Simulation summary

At the r2SCAN meta-GGA level, monoclinic CaTe2O5 (P2_1/c) (r2SCAN-D4 optimized structure) shows an electronic dielectric constant of 3.62. At the DFT (PBE) level, Ca3Al2Si3O12 (Ia-3d) shows an electronic dielectric constant of 3.23. According to r2SCAN meta-GGA, trigonal bismuth telluroiodide (P3m1) (at the r2SCAN+rVV10 geometry) has an electronic dielectric constant of 10.5. Measurements on it find an electronic permittivity of 19 (in the basal plane). According to r2SCAN meta-GGA, B1 lithium chloride has an electronic dielectric constant of 2.83. In experiments on it, the electronic permittivity is 2.78. According to PBE0, monoclinic barium azide (P2_1/m) has an electronic dielectric constant of 2.83. At the r²SCAN0 level, orthorhombic barium sulfate (Pnma) shows an electronic dielectric constant of 2.59. According to PBE0, zincblende beryllium telluride has an electronic dielectric constant of 6.73. Experimentally, it has an electronic permittivity of 7 (zinc blende, 298 K, infrared reflection). At the PBE0 level, magnesite (magnesium carbonate) shows an electronic dielectric constant of 2.61. According to DFT (PBE), double perovskite barium magnesium tungstate (Fm-3m) has an electronic dielectric constant of 4.52. At the r²SCAN with independent particles and r²SCAN's gap level, tetragonal zirconium dioxide (P4_2/nmc) (at the r2SCAN geometry) shows an electronic dielectric constant of 5.09. Experiment gives it an electronic permittivity of 4.9 (tetragonal, orientation average). At the PBE+D3 level, wulfenite (lead molybdate) (remark: D3 may have made this false) shows an electronic dielectric constant of 5.22. According to PBE+U, CdCl2-type nickel(II) chloride (R-3m) has an electronic dielectric constant of 3.15. According to r²SCAN+D3, orthorhombic CaSi2B2O8 (Pnma) has an electronic dielectric constant of 2.71. At the HSE06 hybrid DFT level, green phase Y211 shows an electronic dielectric constant of 4.18. At the HSEsol level, monazite lanthanum phosphate shows an electronic dielectric constant of 3.22. At the RPBE level, brown phase BaNd2CuO5 shows an electronic dielectric constant of 5.56.